HSE06 hybrid DFT predicts that the (100) surface of RhNiP (P4/nmm) (8.7 Å film) has a density of states within about 0.2 eV of the Fermi level of 0.245 states/eV per atom. r2SCAN meta-GGA gives a neutral N vacancy (VN) (next to 6 Ta) in Ta5Nb3C2N2 (P3m1) (48-atom supercell, referenced to the pure elements) a defect formation energy of 3.4 eV. vdW-DF-cx predicts that a (010)-oriented surface of Sr2ZnNBi (P21/m) (6.3 Å thick) (remark: doubtful: it includes the strain energy of another functional's geometry) has a surface energy of 1.0 J/m². As measured, undoped LaVO4 (monoclinic monazite, P21/c) has a band gap of 3.5 eV (powder). DSH gives Cd substituting for V in LaVO4 (P21/c) (1 in 4) a computed widest gap near the Fermi level of 4.405 eV, a computed gap between filled and empty levels of 4.405 eV, a net spin moment of the cell of 3 μB and a largest spin moment on one atom of 1.099 μB. r²SCAN+D3(BJ) predicts that HfZrTiTe4Se2 (Cm) has a volume of 28 Å³ per atom. DFT (PBEsol) predicts that Ca4CoNi3O4 (Fmmm) has an energy of formation of -1.5 eV per atom. r2SCAN meta-GGA predicts that Pd2NiTe4 (C2/m) has an energy of formation of -0.3 eV per atom. r2SCAN meta-GGA gives a (100)-oriented surface of Li3NbO4 (I4/mmm) (6.1 Å thick) a surface energy of 0.8 J/m². MACE-MPA-0 (machine-learned potential) gives MgSc4AgZn2 (R-3m) a shear modulus (Hill average) of 31.23 GPa, a Young's modulus (Hill average) of 80.19 GPa, an elastic constant C11 of 116.8 GPa, an elastic constant C12 of 40.15 GPa, an elastic constant C13 of 28.15 GPa and an elastic constant C33 of 129.9 GPa. r²SCAN+D3(BJ)-ATM predicts that a Bi atom occupying a Ti lattice site (BiTi) in Hf2TiSiO8 (I-4m2) (1 of 4 replaced) (remark: doubtful: it includes the strain energy of another functional's geometry) has a substitution energy of 8.6 eV. HSE06 hybrid DFT predicts that a neutral Nb-on-W antisite in TiNbW2Al12 (Pmmm) (32-atom cell) has a density of states within about 0.4 eV of the Fermi level of 0.154 states/eV per atom. DFT-LDA gives a (001)-oriented surface of SrSnF6 (Fm-3m) (8.7 Å thick) (remark: doubtful: it includes the strain energy of another functional's geometry) a surface energy of 0.3 J/m². revM06 predicts that a Sn atom occupying a Nb lattice site (SnNb) in Cs2AgNbSe4 (Fddd) (1 of 4 replaced) has a net spin moment of the cell of 1 μB. MACE-MPA-0 (machine-learned potential) gives Sc2ZnN (Cmcm) a bulk modulus of 99 GPa. HSE06 hybrid DFT predicts that a Ga atom occupying a Si lattice site (GaSi) (next to 1 Ge, 4 Mo, 4 Si and 1 W) in W2MoGe3Si3 (Fmm2) (1 of 12 replaced) has a density of states within about 0.4 eV of the Fermi level of 0.151 states/eV per atom. DFT-LDA predicts that a (110)-oriented surface of Sc3GaO (Cmcm) (12.7 Å thick) has a work function of 2.5 eV. PET-OMat-S (machine-learned potential) gives HfNiSi3 (Cmmm) a volume of 15 Å³ per atom. DFT (PBEsol) gives a neutral Cs vacancy (VCs) in CsGaSe2 (C2/c) (32-atom supercell) (remark: doubtful) a net spin moment of the cell of 0.181 μB and a largest spin moment on one atom of 0.015 μB. DFT (PBEsol) gives CsRbBr2F2 (Cmcm) (remark: doubtful) a hole mass (harmonic mean over directions) of 2.446 m_e. MVS gives a (001)-oriented surface of CsAlSe2 (C2/c) (16.6 Å thick) an ionization potential of 5.5 eV. r2SCAN meta-GGA predicts that a (11-20)-oriented surface of SrLaCu2Sb2 (P-3m1) (6.6 Å thick) has a mean distance to the nearest neighbour of 2.797 Å, a distance between the film's outermost nuclei of 4.689 Å and a shortest distance between two atoms of 2.539 Å. MACE-MPA-0 (machine-learned potential) gives a C atom occupying a N lattice site (CN) (site 3 of 3) in Hf5NbN6 (P-6m2) (1 of 24 replaced) a substitution energy of 1.6 eV. r2SCAN meta-GGA predicts that a (10-10)-oriented surface of SrCaGe (P-62m) (13.9 Å thick) has a surface energy of 0.7 J/m². TM predicts that La substituting for Sr in SrPt2Zn3 (P6/mmm) (1 in 6) has a density of states within about 0.4 eV of the Fermi level of 0.399 states/eV per atom. r²SCAN+D3(BJ) predicts that a two-dimensional (2D) nanosheet of ScI3 (R-3) (3 ML) has an electron affinity of 4.1 eV. v2-sregTM predicts that a (110)-oriented surface of Ti2W (I4/mmm) (9.0 Å thick) has a density of states within about 0.2 eV of the Fermi level of 1.481 states/eV per atom. GAM predicts that ScInN2 (Pmc21) has a bulk modulus of 120 GPa. mBEEF gives Sr3PtSn3 (P-1) a density of states within about 0.4 eV of the Fermi level of 0.408 states/eV per atom. EAM (force field) gives Ti2Pd3Ag (P4/mmm) an elastic constant C44 of 54.90 GPa, a Poisson's ratio (Hill average) of 0.379, a longitudinal speed of sound in a polycrystal of 4.407 km/s, a transverse speed of sound in a polycrystal of 1.949 km/s and an elastic Debye temperature of 257.9 K. SOGGA gives Ru8Si (C2/m) a density of states within about 0.4 eV of the Fermi level of 0.960 states/eV per atom. SevenNet-l3i5 (machine-learned potential) predicts that a Co atom occupying a Pt lattice site (CoPt) (4-fold site) in Pt2Si (P31m) (1 of 18 replaced) has a substitution energy of 0.0 eV. optB88-vdW predicts that a neutral Pd vacancy (next to 2 Cu, 7 Pd and 3 Sn) in Pd4CuSn (C2/m) (36-atom cell) has a density of states within about 0.4 eV of the Fermi level of 0.459 states/eV per atom.